Computed values

formula & symmetry & theory & calculated band gap [eV] & expt. \\
\hline
Li2SrTa2O7 & Cmcm & HSE & 3.85 & optical gap 3.9 eV (roughly, at an unstated temperature, by diffuse reflectance, on a powder) \\